Crystal  Symmetry  Case  Theory  Remark  Result  lab value
ScB2N3  P3m1  -  DFT-PBEsol  -  volume 8.2 Å^3/atom  -
CuNaS₄Y₂  Cmcm  +0.75% strain applied along the [001] axis  MACE-MPA-0+D3(BJ) (machine-learned potential)  -  volume 21.0 Å^3/atom  -
TaNbCr4  F-43m  -  vdW-DF-C09  -  calculated electronic band gap 0.00 eV  -
MoNTa  P4/nmm  -2.25% biaxial strain parallel to (110)  LAK  -  calculated electronic band gap 0.00 eV  -
Au2As2S3TeSe2  Cm  -  DFT-PBE  -  mean bond length between the Au site and its 5 nearest neighbours 2.793 angstrom  -
beta-Si3N4  P63/m  -3% uniaxial strain along [1-100]  GFN1-xTB (tight binding)  -  electron effective mass 1.42 mₑ  Si3N4 (amorphous): electron mass = 0.5 m_e (film, approximate value)
K2LiOs2O6  R-3  -2.4% uniaxial strain along [0001]  DFT-PBE  -  mean transverse normal strain 0.339 %  -
tetrataenite (FeNi)  -  P4/mmm starting geometry  DFT (LDA)  -  volume 10.5 Å^3/atom  volume = 11.49 Å³/atom (diffraction)
O₆PbRuSr₂  P4/mmm  -  MACE-MPA-0 (machine-learned potential)  -  bulk elastic modulus 121 GPa  -
ordered In₀.₅Al₀.₅Bi  R3m  -  DFT-PBE  doubtful  DOS near EF (about ±0.2 eV) 0.044 states/eV per atom  -
Al₆N₅P  Cm  -  MACE-MPA-0 (machine-learned potential)  -  lowest optical-branch frequency at the BZ center (negative for an imaginary mode) 141.7 cm⁻¹  -
AsNbPTa  Imm2  -1% strain applied along the [100] axis  DFT-PBE  -  volume 16.7 Å^3/atom  -